{"compound": "ordered CdS0.5Se0.5", "space_group": "P3m1", "system": "ε_[0001] = +0.75%, uniaxial", "method": "GGA-PBE", "lattice constant a [Å]": 4.281, "lattice constant c [Å]": 7.059, "density [g/cm³]": 4.978, "mean distance to the nearest neighbour [Å]": 2.603, "shortest distance from Se to its first shell of neighbours [Å]": 2.660, "longest distance from Se to its first shell of neighbours [Å]": 2.696}
{"compound": "WRu2IrO8", "space_group": "Imm2", "system": "under 10 GPa", "method": "r²SCAN", "lattice constant a [Å]": 6.362, "lattice constant b [Å]": 6.499, "lattice constant c [Å]": 6.045, "density [g/cm³]": 9.384, "mean distance to the nearest neighbour [Å]": 1.921, "mean distance from the W site to its 6 nearest neighbours [Å]": 1.924}
{"compound": "lanthanum oxytelluride", "space_group": "I4/mmm", "system": "(001) in-plane biaxial strain of -2%", "method": "GGA-PBE", "lattice constant a [Å]": 4.053, "lattice constant c [Å]": 13.39, "density [g/cm³]": 6.602, "mean distance to the nearest neighbour [Å]": 2.611, "shortest distance from Te to its first shell of neighbours [Å]": 3.561, "longest distance from Te to its first shell of neighbours [Å]": 4.584, "measured": "unstrained La2O2Te (tetragonal, I4/mmm): a = 4.12, c = 13.1 Å"}
{"compound": "B4 magnesium selenide", "system": "(11-20) in-plane biaxial strain of +1.5%", "method": "GGA-PBEsol", "lattice constant a [Å]": 4.251, "lattice constant c [Å]": 6.883, "density [g/cm³]": 3.234, "mean distance to the nearest neighbour [Å]": 2.577, "shortest distance from Se to its first shell of neighbours [Å]": 2.577, "longest distance from Se to its first shell of neighbours [Å]": 2.592, "measured": "unstrained MgSe (hexagonal, P63mc): a = 4.145, c = 6.723 Å; unstrained MgSe (phase not stated): density = 4.21 g/cm³"}
{"compound": "Na2BiNbO6", "space_group": "R-3", "system": "at 2 GPa", "method": "GGA-PBE", "lattice constant a [Å]": 5.620, "lattice constant c [Å]": 13.89, "density [g/cm³]": 5.821, "mean distance to the nearest neighbour [Å]": 2.068, "mean distance from the Na site to its 3 nearest neighbours [Å]": 2.331}
{"compound": "lithium metaaluminate", "space_group": "P4_12_12", "system": "(001) in-plane biaxial strain of -0.8%", "method": "GGA-PBEsol", "lattice constant a [Å]": 5.132, "lattice constant c [Å]": 6.308, "density [g/cm³]": 2.636, "mean distance to the nearest neighbour [Å]": 1.805, "shortest distance from Li to its first shell of neighbours [Å]": 1.939, "longest distance from Li to its first shell of neighbours [Å]": 2.035, "measured": "unstrained LiAlO2 (γ, P41212): a = 5.169, c = 6.268 Å, density = 2.55 g/cm³"}
{"compound": "SrTi2ZrO6", "space_group": "P4/mmm", "system": "under 12 GPa", "method": "GGA-PBEsol", "lattice constant a [Å]": 3.786, "lattice constant c [Å]": 7.524, "density [g/cm³]": 5.705, "mean distance to the nearest neighbour [Å]": 2.027, "shortest distance from Sr to its first shell of neighbours [Å]": 2.677, "longest distance from Sr to its first shell of neighbours [Å]": 2.807}
{"compound": "MgCd2ZnO4", "space_group": "P3m1", "system": "-0.5% biaxial strain in the (11-20) plane", "method": "GGA-PBE", "lattice constant a [Å]": 3.433, "lattice constant c [Å]": 11.33, "density [g/cm³]": 5.407, "mean distance to the nearest neighbour [Å]": 2.044, "shortest distance from Mg to its first shell of neighbours [Å]": 1.961, "longest distance from Mg to its first shell of neighbours [Å]": 2.063}
{"compound": "Pb2HfTiO6", "space_group": "P4/mmm", "method": "r²SCAN", "lattice constant a [Å]": 4.055, "lattice constant c [Å]": 8.022, "density [g/cm³]": 9.274, "mean distance to the nearest neighbour [Å]": 2.144, "shortest distance from Ti to its first shell of neighbours [Å]": 1.913, "longest distance from Ti to its first shell of neighbours [Å]": 2.028}
{"compound": "WC-type niobium(III) nitride", "system": "(0001) in-plane biaxial strain of +0.75%", "method": "GGA-PBEsol", "lattice constant a [Å]": 2.956, "lattice constant c [Å]": 2.848, "density [g/cm³]": 8.241, "mean distance to the nearest neighbour [Å]": 2.222, "shortest distance from Nb to its first shell of neighbours [Å]": 2.222, "longest distance from Nb to its first shell of neighbours [Å]": 2.222, "measured": "unstrained NbN (WC type, P-6m2): a = 2.95 Å (Nb-rich limit of homogeneity range); unstrained NbN (hexagonal): density = 8.4 g/cm³"}
{"compound": "SrPbTi2O6", "space_group": "I-42m", "system": "(001) in-plane biaxial strain of -0.5%", "method": "GGA-PBEsol", "lattice constant a [Å]": 5.490, "lattice constant c [Å]": 7.872, "density [g/cm³]": 6.810, "mean distance to the nearest neighbour [Å]": 2.091, "shortest distance from Sr to its first shell of neighbours [Å]": 2.634, "longest distance from Sr to its first shell of neighbours [Å]": 2.901}
{"compound": "HfNbZrTiO8", "space_group": "I-4", "system": "(001) in-plane biaxial strain of +3.6%", "method": "GGA-PBE", "lattice constant a [Å]": 5.221, "lattice constant c [Å]": 10.27, "density [g/cm³]": 6.392, "mean distance to the nearest neighbour [Å]": 1.988, "shortest distance from O to its first shell of neighbours [Å]": 1.934, "longest distance from O to its first shell of neighbours [Å]": 2.266}
{"compound": "Ta3VO10", "space_group": "Pm", "system": "ε_[100] = +1%, uniaxial", "method": "r²SCAN", "lattice constant a [Å]": 3.935, "lattice constant b [Å]": 3.787, "lattice constant c [Å]": 12.68, "density [g/cm³]": 6.626, "mean distance to the nearest neighbour [Å]": 1.840, "shortest distance from V to its first shell of neighbours [Å]": 1.601}
{"compound": "TiSnS4", "space_group": "Imma", "system": "under 4 GPa", "method": "GGA-PBEsol", "lattice constant a [Å]": 6.705, "lattice constant b [Å]": 7.105, "lattice constant c [Å]": 9.845, "density [g/cm³]": 4.176, "mean distance to the nearest neighbour [Å]": 2.434, "shortest distance from Sn to its first shell of neighbours [Å]": 2.514}
{"compound": "C54 titanium disilicide", "space_group": "Fddd", "system": "under 1.5 GPa", "method": "GGA-PBEsol", "lattice constant a [Å]": 4.746, "lattice constant b [Å]": 8.151, "lattice constant c [Å]": 8.476, "density [g/cm³]": 4.215, "mean distance to the nearest neighbour [Å]": 2.516, "shortest distance from Si to its first shell of neighbours [Å]": 2.510, "measured": "TiSi2 (Fddd): a = 4.8, b = 8.268, c = 8.552 Å (diffraction, on the paper's own axes); TiSi2 (Fddd) at ambient pressure: density = 4.043 g/cm³"}
{"compound": "ZrTa2C3", "space_group": "P2_1/m", "system": "ε_[001] = +1%, uniaxial", "method": "r²SCAN", "lattice constant a [Å]": 5.553, "lattice constant b [Å]": 3.198, "lattice constant c [Å]": 7.928, "density [g/cm³]": 11.54, "mean distance to the nearest neighbour [Å]": 2.248, "shortest distance from Ta to its first shell of neighbours [Å]": 2.231}
{"compound": "Hf2Ti3N5", "space_group": "R-3m", "system": "+1% biaxial strain in the (0001) plane", "method": "GGA-PBE", "lattice constant a [Å]": 3.129, "lattice constant c [Å]": 37.47, "density [g/cm³]": 8.945, "mean distance to the nearest neighbour [Å]": 2.187, "shortest distance from Ti to its first shell of neighbours [Å]": 2.160, "longest distance from Ti to its first shell of neighbours [Å]": 2.185}
{"compound": "PbCdSSe", "space_group": "P6_3mc", "system": "ε_[0001] = -2.25%, uniaxial", "method": "GGA-PBE", "lattice constant a [Å]": 4.206, "lattice constant c [Å]": 15.31, "density [g/cm³]": 6.098, "mean distance to the nearest neighbour [Å]": 2.687, "shortest distance from Cd to its first shell of neighbours [Å]": 2.593, "longest distance from Cd to its first shell of neighbours [Å]": 2.682}
{"compound": "Pb4SSeTe2", "space_group": "R3m", "system": "(0001) in-plane biaxial strain of +2%", "method": "DFT-LDA", "lattice constant a [Å]": 4.440, "lattice constant c [Å]": 41.59, "density [g/cm³]": 8.386, "mean distance to the nearest neighbour [Å]": 3.067, "shortest distance from Se to its first shell of neighbours [Å]": 3.041, "longest distance from Se to its first shell of neighbours [Å]": 3.059}
{"compound": "FePdB2", "space_group": "Amm2", "system": "(001) in-plane biaxial strain of +1.2%", "method": "GGA-PBE", "lattice constant a [Å]": 3.095, "lattice constant b [Å]": 3.124, "lattice constant c [Å]": 7.794, "density [g/cm³]": 8.104, "mean distance to the nearest neighbour [Å]": 2.001, "shortest distance from Fe to its first shell of neighbours [Å]": 2.163}
{"compound": "ordered Sn0.5Ge0.5", "space_group": "P6_3mc", "method": "GGA-PBEsol", "lattice constant a [Å]": 4.310, "lattice constant c [Å]": 7.085, "density [g/cm³]": 5.575, "mean distance to the nearest neighbour [Å]": 2.642, "shortest distance from Sn to another atom [Å]": 2.642}
{"compound": "SnC3", "space_group": "P-4m2", "system": "ε_[001] = +1.6%, uniaxial", "method": "GGA-PBE", "lattice constant a [Å]": 2.970, "lattice constant c [Å]": 4.740, "density [g/cm³]": 6.145, "mean distance to the nearest neighbour [Å]": 1.812, "shortest distance from Sn to its first shell of neighbours [Å]": 2.134, "longest distance from Sn to its first shell of neighbours [Å]": 2.134}
{"compound": "TiCrAlC", "space_group": "P3m1", "system": "ε_[0001] = +1.5%, uniaxial", "method": "GGA-PBEsol", "lattice constant a [Å]": 2.907, "lattice constant c [Å]": 26.59, "density [g/cm³]": 4.740, "mean distance to the nearest neighbour [Å]": 2.180, "shortest distance from Ti to its first shell of neighbours [Å]": 2.067, "longest distance from Ti to its first shell of neighbours [Å]": 2.072}
{"compound": "Cd5Se2Te3", "space_group": "I-4m2", "system": "at 1 GPa", "method": "GGA-PBE", "lattice constant a [Å]": 4.539, "lattice constant c [Å]": 31.80, "density [g/cm³]": 5.591, "mean distance to the nearest neighbour [Å]": 2.759, "shortest distance from Cd to its first shell of neighbours [Å]": 2.690, "longest distance from Cd to its first shell of neighbours [Å]": 2.828}